DFT results

zincblende InSb (F-43m, No. 216), Cu_i defect, chemical potentials referenced to the elemental phases by rev-vdW-DF2 with HSE06 band edges (remark: an unsure finite-size correction; a lower state may be missing; not checked against measurements) → energy of defect formation with the Fermi level at the gap centre 0.93 eV, thermodynamically stable charge state at E_F = E_VBM + E_g/2 1 e
net deposition reaction Ti(C6H6)2 (g) + 2 SiH3N(CH3)2 (g) -> TiSi2 (s) + 2 C6H6 (g) + 2 CH3NCH2 (g) + 4 H2 (g) by ωB97M-V with measured sublimation enthalpies and rev-vdW-DF2's formation energy of the solid (remark: this method missed its lab check) → Δ_rH(298 K) 0.04 eV
a-In–Ga–Zn–O with cation ratio In:Ga:Zn = 1:1:2, 18 In atoms, pristine structure from quench run 2 by r2SCAN with semicore states (remark: such values missed their lab check, which had only other elements; a learned potential made the glass) → average magnitude of the ¹¹⁵In quadrupole coupling constant C_Q over all In atoms 242 MHz, magnitude of the ¹¹⁵In quadrupole coupling constant C_Q averaged over the 11 atoms with 5 O nearest neighbors 237 MHz, magnitude of the ¹¹⁵In quadrupole coupling constant C_Q averaged over the 7 atoms with 6 O nearest neighbors 251 MHz
non-crystalline Ga-Zn oxide of metal composition Ga:Zn = 1:1, Zn atom (bonded to 4 O; 3.68 Å from the defect) at an O vacancy holding two H (charge 0; as two H on metals; the missing O was bonded to 2 Ga and 2 Zn; nearest metals Ga at 1.9 Å, Zn at 2.3 Å, Zn at 2.7 Å, Zn at 3.0 Å and Ga at 3.0 Å) by r2SCAN meta-GGA (remark: such values missed their lab check; a learned potential made the glass; the sign means little, as η is near 1) → C_Q (e²qQ/h) of ⁶⁷Zn 14.5 MHz, quadrupolar asymmetry 0.93
reaction AlH2(acac)* → AlH2* + acac* on Al-terminated θ-CuAl2(001), acac: acetylacetonate by harmonic transition-state theory on optB88-vdW//rev-vdW-DF2 (remark: the same calculation in rev-vdW-DF2 missed its lab check on barriers; DFT didn't follow the whole path) → log10 of the reactive sticking coefficient at 300 °C 0.0
bare Ru(0001), reaction RuCpEt(CO)2 → C9H9O2Ru* + H* (by C-H scission; RuCpEt(CO)2 = dicarbonyl(cyclopentadienyl)(ethyl)ruthenium) at a full inhibitor layer of acetic acid (bound by AcOH → C2H3O2* + ½ H2; 7.6 per nm²), less one molecule per cell,, 1.57 nm² cell, gas at 10 Pa by transition-state theory on rev-vdW-DF2//r2SCAN+rVV10 (remark: not checked against measurements; a product has no bond to the surface, and might desorb; other bonds change too; with estimated vibrations) → log10 of the back-reaction rate constant in s⁻¹ at 250 °C 10.7
Ni3P-type Ta3Ge, crystal structure from r2SCAN by HSE06 + Boltzmann transport with a constant relaxation time (remark: the same calculation in r2SCAN missed its lab check on Hall coefficients for a constant mean free path) → weak-field ordinary Hall coefficient at 295 K with the magnetic field along the a axis 11.8 ×10⁻¹⁰ m³/C, R_H (ordinary, B → 0, B ∥ c, T = 295 K, negative if electron-like) -1.10 ×10⁻¹⁰ m³/C, direction-averaged ordinary low-field Hall coefficient R_H at 295 K (negative for electrons) 7.51 ×10⁻¹⁰ m³/C
anatase TiO2, Vac_O–Vac_Ti, charge -1, spin 1/2, about Cs symmetry, nucleus: O with 3 Ti at 1.93 to 2.00 Å, 2.66 Å from the atom with the most spin, mean of 2 alike by PBEsol on HSE06 geometries (remark: this charge is never the stable one) → ¹⁷O isotropic hyperfine coupling constant -8.81 MHz, ¹⁷O axial hyperfine parameter b with A∥ = a + 2b -11.1 MHz, oxygen-17 quadrupole coupling constant (QCC) -1.15 MHz, integrated spin magnetization in the atom's Voronoi volume 0.071 electrons
F on O's site in amorphous In-Zn oxide (In:Zn = 5:1), charge +1, as a fluoride ion, with F bonded to In at 2.22 Å, In at 2.23 Å, In at 2.41 Å by r2SCAN meta-GGA (remark: a learned potential made the glass) → maximum harmonic wavenumber ν̃_max of the defect atoms, host held fixed 326 cm^-1, Bader charge on that F atom -0.81 e
the reaction Mo(acac)* → Mo(CH3C(O)CHC(CH2)O)* + H* on Mo(321), acac: acetylacetonate by rev-vdW-DF2 (remark: this method missed its lab check) → forward barrier E_a,fwd, referenced to the adsorbed reactant 0.49 eV
diamond cubic Si (Fd-3m), Ge on Si's site next to interstitial C, charge +1, spin 1/2, about Cs symmetry, nucleus: Si with 1 C at 1.77 Å and 2 Si at 2.29 Å, 1.77 Å from the atom with the most spin by PBEsol on HSE06 geometries (remark: sensitive to the k-mesh) → integrated spin magnetization in the atom's Voronoi volume 0.007 electrons
WSi2 film grown by thermal ALD from sequential WCl5 and Si2H6 exposures, in that order, on Si-terminated tetragonal-phase WSi2(112), doses: 10 Pa for 2 s then 100 Pa for 10 s, with 5 s purges by a mean-field microkinetic model on optB88-vdW//rev-vdW-DF2 (worse than guessing on published processes) (remark: this model missed its lab check; some by-products' volatility is assumed; saturation is unsure, as dense layers rebuild the surface; no growth of WSi2; that may be false, as this functional puts deposition too far uphill; the outcome rests on a by-product's vapour pressure, which is very unsure) → net Si loading per cycle at T = 200 °C 0.00 atoms/nm², net W loading per cycle at T = 200 °C 0.00 atoms/nm²
InAs (F-43m) with Cd on 6.25% of the In sites (1.1×10²¹ cm⁻³), periodic array of neutral dopants, at the undoped r2SCAN+rVV10 lattice, no spin-orbit coupling by HSE06 on r2SCAN geometries (remark: not checked against measurements) → cell volume times rms matrix element of the dopant potential between valence states separated by 0.73 Å⁻¹ and lying 0.26 eV from the band edge 68 eV Å³
alpha-V2C by rev-vdW-DF2 → V/N 11 Å³/atom; vs experimental value: volume 10.99 Å³/atom (diffraction)
a-In–Ga–Zn–O with cation ratio In:Ga:Zn = 1:2:1, O atom (bonded to 1 Ga and 2 Zn; 2.84 Å from the defect) at an O vacancy (charge 0; the missing O was bonded to 3 Ga; nearest metals Ga at 1.5 Å, Ga at 1.7 Å, Ga at 2.6 Å, Ga at 3.4 Å and Zn at 3.4 Å) by LAK on r2SCAN geometries (remark: such values missed their lab check; a learned potential made the glass; the sign means little, as η is near 1) → ¹⁷O NMR quadrupolar coupling parameter C_Q 4.17 MHz
unsupported (10-10) nanosheet of 6 cation layers taken from the wurtzite polymorph of AlN (P6_3mc), double-sided adsorption, 2 HF per side per (2×1) cell of 31 Å² by r2SCAN+rVV10 (remark: not checked against measurements) → mean cation–anion bond length in cation layer 1 (numbered from the surface, average of the two faces) 1.845 Å, mean cation–anion bond length in cation layer 2 (numbered from the surface, average of the two faces) 1.888 Å, mean cation–anion bond length in cation layer 3 (numbered from the surface, average of the two faces) 1.888 Å
H-elimination step cyclo[CCCH2CHCCHCHCH2]* → cyclo[CCCH2CHCCCHCH2]* + H* on an Rh(211) slab by rev-vdW-DF2 (remark: this method missed its lab check) → forward barrier E_a,fwd, referenced to the adsorbed reactant 0.27 eV
SiO2 (amorphous), reaction Si-O + H2S → Si-SH + H-O of one molecule with one Si-O bond, one typical bond, r = 1.61 Å, θ(Si–O–Si) = 158°, nearest neighbors of attacked Si: 4 O, of leaving O: 2 Si by PBE0-D3(BJ) on r2SCAN+rVV10 geometries (remark: a learned potential made the glass) → calculated band gap at Γ of the host cell before the molecule is added 8.24 eV, calculated cell bandgap at the Γ point with the molecule adjacent, prior to reaction 6.13 eV, calculated zone-center band gap of the transition-state supercell 6.14 eV, calculated cell bandgap at the Γ point after the reaction 6.73 eV
interstitial H in amorphous In-Ga oxide (In:Ga = 1:1), 180-atom sample no. 3, Fermi level at the conduction band minimum, against ½H2 by r2SCAN meta-GGA (remark: a learned potential made the glass; the activation energy is too high, to judge by measurements) → E_f + E_m (lowest formation energy, long-range migration barrier), q = +1 0.24 eV
a-Si3N4 with 4.3 NH2/nm² and 4.3 NH/nm², reaction N-H* + HfCp(NMe2)3 → N-Hf(C5H5)(NMe2)2* + HNMe2 (HfCp(NMe2)3 = (cyclopentadienyl)tris(dimethylamido)hafnium) at a full inhibitor layer of pivalic acid (bound by tBuCOOH + NH2* → C5H9O2* + NH3; 3.4 per nm²), less one molecule per cell,, supercell area 1.16 nm², p_gas = 10 Pa by transition-state theory on rev-vdW-DF2//r2SCAN+rVV10 (remark: not checked against measurements; from a constrained structure, not a true saddle; its edge-sharing tetrahedra may be unusually reactive; one patch of a glass that a learned potential made; the slab has a lower form; with estimated vibrations) → activation energy for reaction out of the adsorbed state from the Arrhenius equation at 250 °C 4.05 eV, decadic logarithm of the rate coefficient in s⁻¹ for reaction out of the adsorbed state at 250 °C -28.0, log10 of the probability of reaction per gas-surface collision at 250 °C -40.9
reaction CF3NF2(g) + e⁻ → NF2CF2⁺(g) + F⁻(g) + e⁻, parent molecule: pentafluoromethylamine by B2GP-PLYP-D3(BJ)//ωB97X-D3(BJ) (remark: not checked against measurements) → thermodynamic threshold (T = 0 K) 10.65 eV
bare Cu(111), C6H6 adsorbed, 0.88 nm² cell by optB88-vdW//r2SCAN+rVV10 (remark: not checked against measurements) → E_ads of the molecule (negative = bound) -0.63 eV
H-terminated Si(001)-(2×1) with one subsurface C atom directly below the reaction site, reaction BH3(g) + H* → BH2* + H2(g) (exchange with a surface group; the two bonds swap partners) at a surface Si atom, surface cell area 2.36 nm² by RPBE//r2SCAN+rVV10 (remark: not checked against measurements) → overall reaction energy, from separated reactants to separated products 0.00 eV, energy of reaction from isolated reactants to adsorbed products, before any product desorbs 0.00 eV, ΔE_des of the gaseous product 0.00 eV
a-In–Ga–Zn–O with cation ratio In:Ga:Zn = 5:1:6, O atom (bonded to 2 In and 2 Zn at 1.96 to 2.24 Å), pristine structure from quench run 1 by LAK on r2SCAN geometries (remark: such values missed their lab check; a learned potential made the glass) → ¹⁷O NMR quadrupolar coupling parameter C_Q -1.44 MHz